DFT results

## U2RhMg8 (P4/mmm)
r2SCAN results
remark: doubtful: it includes the strain energy of another functional's geometry
formation energy from the elements: 0.17 eV/atom

## SnGe3Si6 (Imm2)
r2SCAN results
remark: doubtful: the gap is so narrow that the bands may be inverted
reciprocal of the direction-averaged inverse hole effective mass: 0.173 m_e

## alpha-cesium lead tribromide
SCAN0 results
atomic volume: 41.1 A^3/atom
observed: volume = 40.45 Å³/atom (diffraction)

## orthorhombic WNi₃ (Pmmn, no. 59)
r2SCAN results
Debye temperature from elastic constants: 422.7 K

## ScPt2Ni (I4/mmm)
HISS results
remark: doubtful
atomic volume: 15.2 A^3/atom

## MoRu3 (Pmm2), +2% uniaxial strain along [010]
PET-OMat-S (machine-learned potential) results
energy relative to the unstrained structure: 6.807 meV per atom
axial stress under uniaxial loading (tensile positive): 7.650 GPa

## BaCaMg4Sb4 (Cmmm)
PBEsol results
remark: doubtful: the gap is so narrow that the bands may be crossed or inverted
calculated direct gap Eg,dir: 0.229 eV

## PtNiPb2O6 (R3)
PET-OMat-S (machine-learned potential) results
remark: without LO-TO splitting
highest phonon wavenumber at q = 0 (without LO–TO splitting): 567 cm⁻¹

## cubic C₁₂O₁₂Ru₄S₄ (I4̄3m, no. 217), at 4.5 GPa
TASK results
calculated direct gap Eg,dir: 3.298 eV

## chalcopyrite AuInSe₂
TM results
formation energy from the elements: -0.17 eV/atom

## monoclinic Pb₄CdTe₅ (C2/m, no. 12)
HSE06 results
atomic volume: 33.2 A^3/atom

## tetragonal Zr₂Ge (P4/nmm, no. 129)
LDA results
calculated band gap: 0.00 eV

## monoclinic FeRuIr₄ (P2/m, no. 10)
PET-OMat-S (machine-learned potential) results
formation energy from the elements: -0.01 eV/atom

## rhombohedral Au₃NbSeTe₃ (R3m, no. 160)
WC results
CBM effective mass: 0.51 m_e

## cubic HF (hydrogen fluoride) (Fm3̄m, no. 225), at 1.5 GPa
HSE06 results
calculated band gap: 5.15 eV

## orthorhombic Ge₂STe (Pmc2₁, no. 26)
MACE-MPA-0 (machine-learned potential) results
remark: doubtful: it relaxed to a cell whose proportions differ from the given one's by over 8%
formation energy from the elements: -0.10 eV/atom